Calculated properties

When AlB2-type titanium diboride is calculated with HSE, the bulk modulus K is 274 GPa. When it is measured, the bulk modulus is 256 GPa (hexagonal, from single-crystal elastic constants).

When CePO4 (P21/c) is calculated with PBE+D3, the bulk modulus K is 112 GPa. In experiments on CePO4 (P21/c), the bulk modulus is 121 GPa (polycrystal).

We ran DFT-LDA on α-cobalt orthosilicate and found that its bulk modulus K is 168 GPa. Experimentally, it has a bulk modulus of 148 GPa (olivine, single crystal, 298 K, adiabatic).

When PdH (Fm-3m) is calculated with HSE, the bulk modulus K is 188 GPa. When PdH (Fm-3m) is measured, the bulk modulus is 159 GPa (X-ray diffraction to 100 GPa).

When scheelite lithium gadolinium fluoride is calculated with PBEsol, Reuss's bound at 300 K, on the crystal relaxed again in that, the bulk modulus K is 74 GPa. Measurements on it find a bulk modulus of 76 GPa (Birch-Murnaghan fit).

We ran rev-vdW-DF2, Reuss's bound, as under hydrostatic pressure on eitelite Na₂Mg(CO₃)₂ and found that its bulk modulus K is 69 GPa. In the lab, it shows a bulk modulus of 68.6 GPa (single crystal, synchrotron single-crystal XRD in a diamond-anvil cell).

When spinel MnV₂O₄ is calculated with PBE+D3 (remark: D3 may have made this false), the bulk modulus K is 172 GPa.

We ran revTPSS on CaB3O3(OH)5·4H2O (P21/c) and found that its bulk modulus K is 24 GPa.

We ran revPBE+D3, Reuss's bound, as under hydrostatic pressure on KAl3(SO4)2(OH)6 (R-3m) and found that its bulk modulus K is 55 GPa.

When cubic Laves phase lanthanum dialuminide is calculated with r2SCAN, Reuss's bound at 300 K, the bulk modulus K is 67 GPa. Measurements on it find a bulk modulus of 69 GPa.

We ran BLYP on ZrGeO4 (I41/a) and found that its bulk modulus K is 187 GPa. Experiment gives ZrGeO4 (I41/a) a bulk modulus of 238 GPa (high-pressure angle-dispersive powder X-ray diffraction).

We ran DFT-LDA on bertrandite Be₄Si₂O₇(OH)₂ and found that its bulk modulus K is 71 GPa. In experiments on Be4Si2O7(OH)2 (Cmc21), the bulk modulus is 72 GPa (bertrandite, high-pressure X-ray diffraction).